| Formula | Symmetry | System | Functional | Remark | Result | measured |
|---|---|---|---|---|---|---|
| Al8PAs5Sb2 | R3m | +0.5% biaxial strain in the (11-20) plane | r2SCAN | - | hole mass (harmonic mean over directions) 0.293 m_e; energy relative to the unstrained cell 0.566 meV/atom; mean in-plane stress, positive in tension 0.755 GPa | - |
| copper aluminum telluride (CuAlTe2) | Ama2 | - | PBEsol | - | energy relative to the I-42d order 34.32 meV/atom | - |
| cobalt monotelluride (CoTe) | I-4m2 | - | r2SCAN | - | density 6.972 g/cm³; mean distance to the nearest neighbour 2.434 Å; lattice constant a 3.969 Å; lattice constant c 5.641 Å; mean distance from the Co site to its 4 nearest neighbours 2.434 Å | CoTe (B8, P63/mmc): density = 8.77 g/cm³ |
| antiperovskite tetracobalt nitride | - | at 8 GPa | PBEsol | - | net moment 1.2 μB/atom | - |
| ruthenium sesquioxide (Ru2O3) | Cmcm | - | PBEsol+DMFT | - | largest lasting moment of a d shell in the paramagnet 0.264 μB; largest instantaneous moment of a d shell 1.527 μB; mass enhancement of the quasiparticles 1.371 | - |
| hafnium dioxide (HfO2) | Pmn2_1 | +2.25% shear strain between [100] and [010] | LDA | - | calculated smallest direct gap 3.911 eV | unstrained HfO2 (monoclinic, P21/c): smallest direct gap = 5.61 eV (powder, 300 K, diffuse reflectance) |
| C18H12ClN3O3 | P-1 | - | r²SCAN+D3(BJ)-ATM | - | calculated smallest direct gap 2.360 eV | - |
| LaCoAs2 | P4/nmm | - | WC | doubtful: it includes the strain energy of another functional's geometry | energy of formation -0.9 eV/atom | - |